First-principles data

BEEF-vdW run on terbium manganite in Pnma finished: V/N = 11.8 Å³/atom [lab value: volume = 11.49 Å³/atom (diffraction)]
revTPSS run on D023 hafnium trialuminide in I4/mmm finished: V/N = 16.8 Å³/atom